DFT results

Co (space group Pm-3n) by rSCAN → net spin moment 1.9 μ_B/atom [expt.: Co (hcp, P63/mmc): saturation moment per atom 1.7 μB]
SrY2Cl8 (space group P4/mmm) by r2SCAN meta-GGA → formation energy from the elements -2.6 eV per atom
C6H12N3OP (space group R3m), at 8 GPa by r2SCAN meta-GGA → m_h* (harmonic average over directions) 1.834 m0
Ta2VFe3 (space group R-3m) by GGA-PBEsol → compression modulus 239 GPa
Zr2Ir3CuSi4 (space group P-4m2), +3% isotropic strain within the (001) plane by r2SCAN meta-GGA (remark: doubtful) → strain-induced change in total energy 9.414 meV atom⁻¹
anatase-type ZrO2 by r2SCAN+SOC (remark: doubtful) → m_h* (harmonic average over directions) 1.197 m0
C6H4BrNO (space group P21) by optPBE-vdW → cell volume per atom 12 Å3/atom [expt.: volume 11.84 Å³/atom (100 K, diffraction)]
PdSnSe3 (space group C2/m) by HSE06 hybrid DFT → theoretical direct band gap 1.755 eV
MgCl2, two-dimensional (2D) nanosheet, biaxial in-plane strain ε = -0.5% by HSE06 hybrid DFT → E_vac − E_VBM 9.2 eV
PbHg2ZnTe4 (space group P-4m2) by GGA-PBEsol → cell volume per atom 35 Å3/atom
ordered La2Hf0.5Zr0.5O5 (space group Amm2) by rSCAN (remark: doubtful: it includes the strain energy of another functional's geometry) → formation energy from the elements -3.8 eV per atom
Mg2Rh3Pt (space group R-3m), under an applied pressure of 2.5 GPa by GGA-PBEsol → cell volume per atom 16 Å3/atom